First-principles data

Crystal, Space group, Case, Theory, Remark, Result, experimental value
MgZnCd₂Te₄, Pm, -, LDA+U, -, bulk modulus 45 GPa, -
ScPdAs, F-43m, -, DFT-PBEsol, -, volume 18.5 Å³ per atom, -
MgSn₄SeTe₄, I4mm, -, DFT-r2SCAN, -, volume 30.4 Å³ per atom, -
Au₃BiTe₄, C2/m, -, HISS, -, density of states within about 0.2 eV of the Fermi level 0.170 states/eV per atom, -
AuCd, R-3m, on the lattice of AuAg, LAK, -, calculated band gap 0.00 eV, -
Ag2ZnCd, I-4m2, on the lattice of Ag2ZnIn, r2SCAN+D3(BJ), -, density of states within about 0.2 eV of the Fermi level 0.278 states/eV per atom; mean Fermi velocity 13.43 10⁵ m/s, -
Nb3MoS8, R3m, +1.5% biaxial strain in the (0001) plane, vdW-DF-cx, -, density of states within about 0.4 eV of the Fermi level 0.697 states/eV per atom, -
SrMgPdGe₂, I4̄m2, "[100], [001] shear strain component = +4.5%", DFT-r2SCAN, -, lowest optical phonon at the zone centre (negative if imaginary) 84.79 cm⁻¹, -
ZrZnCu, P6̄m2, -, r2SCAN+rVV10, -, formation energy -0.24 eV per atom, -
Cd₂GaPN₄, Pmn2₁, -, DFT-r2SCAN, -, hole mass (harmonic mean over directions) 1.240 m_e, -
MgScZr, P4/nmm, -, MACE-MPA-0 (machine-learned potential), -, formation energy -0.03 eV per atom, -
TaNbCu₂Si₄, P4mm, -, WC, -, formation energy -0.46 eV per atom, -
Al₃B₂As₅, Imm2, -, DFT-PBEsol, doubtful, mean electronic relative permittivity 11.13; long-wavelength refractive index (mean over directions) 3.336, -
Cu₅SnSb, P4/mmm, -, PET-OMat-S (machine-learned potential), -, volume 16.1 Å³ per atom, -
2H-WSe2, P63/mmc, -, PET-OMAD-S+D3(BJ) (machine-learned potential), -, volume 18.8 Å³ per atom, volume 20.15 Å³/atom (diffraction)
CdZnTe₂, R3m, -, TM, -, calculated band gap 1.02 eV, -